According to rigid-ion Morse (force field), Li2Sn2O5 [Ccc2] (+0.5% uniaxial strain along [010]) has an atomic volume of 16 Å³/atom.
According to SevenNet-l3i5 (machine-learned potential), CuZnO2 [P-4m2] has an atomic volume of 12 Å³/atom.
At the PET-OMat-S (machine-learned potential) level, In₂NaSr [Fm-3m, no. 225] (-2.4% uniaxial strain along [110]) shows an atomic volume of 30 Å³/atom.
At the DFT-PBEsol level, Fe2NCl [C2] shows an atomic volume of 13 Å³/atom.
At the DFT-PBEsol level, C₄Ge₄Pb₃Si₅ [P3m1, no. 156] (at 5 GPa) shows an atomic volume of 18 Å³/atom.
At the DFT-PBE level, Au₅Sr [P6/mmm, no. 191] shows an atomic volume of 22 Å³/atom. When it is measured, the volume is 21.10 Å³/atom (diffraction).
At the DFT-PBEsol level, Mg2Cd4HgSe7 [R3m] shows an atomic volume of 28 Å³/atom.
According to optB88-vdW, AuCoSn₈ [C222, no. 21] has an atomic volume of 25 Å³/atom.